Simulation summary

1. PtGe [P4/nmm]: MACE-MPA-0 (machine-learned potential) atomic volume 16.2 Å^3/atom [expt.: PtGe (Pnma): volume 16.14 Å³/atom (diffraction)]
2. K2BaSnI6 [R3], under uniaxial strain of +1.6% in the [11-20] direction: DFT (PBEsol) atomic volume 47.2 Å^3/atom
3. TiNbPd4 [Pmmm]: r2SCAN+SOC atomic volume 15.4 Å^3/atom
4. Sn2Ge3S2Se3 [R3m], under uniaxial strain of -1.5% in the [0001] direction: r2SCAN+rVV10 atomic volume 23.4 Å^3/atom